| Formula | Symmetry | Method | Volume [Å³ per atom] | measured |
|---|---|---|---|---|
| Cd8Te3SSe4 | R3m | PBEsol | 29.9 | - |
| WSSe | P-3m1 | PET-OMat-S+D3(BJ) (machine-learned potential) | 18.8 | - |
| 2H-TaS$_2$ | P6$_3$/mmc, hexagonal | r²SCAN+D3(BJ)-ATM | 19.8 | volume 19.18 Å³/atom (diffraction) |
| YSc$_3$Cu$_4$ | Im-3m, cubic | PBEsol | 17.4 | - |
| ordered W$_{0.5}$Mo$_{0.5}$O$_3$ | Pm, monoclinic | rVV10 | 12.9 | - |
| PtCdAl4 | C2/m | WC | 19.0 | - |
| ordered Ge$_{0.25}$Si$_{0.75}$ | Pmn2$_1$, orthorhombic | PET-OMat-S (machine-learned potential) | 21.1 | - |
| TiMoSi$_2$ | Imm2, orthorhombic | PBEsol | 14.4 | - |
| ordered GaP$_{0.4}$As$_{0.6}$ | Imm2, orthorhombic | PBEsol | 21.6 | - |
| Ge$_2$N$_2$O | Cmc2$_1$, orthorhombic | PBEsol | 14.0 | volume 13.68 Å³/atom (diffraction) |
| CuAgCl$_2$ | P-4m2, tetragonal | PBEsol | 21.7 | - |
| TiMnZnPb | Pmm2, orthorhombic | PET-OMat-S (machine-learned potential) | 17.9 | - |
| GeTiSn2O8 | R3m | rigid-ion Morse (force field) | 25.3 | - |
| zinc-blende AlAs | F-43m | r2SCAN | 22.9 | volume 22.67 Å³/atom (diffraction) |
| Hg2STe | R3m | Stillinger-Weber (force field) | 29.0 | - |
| Be2CdZnSe4 | Cm | revPBE+D3 | 20.6 | - |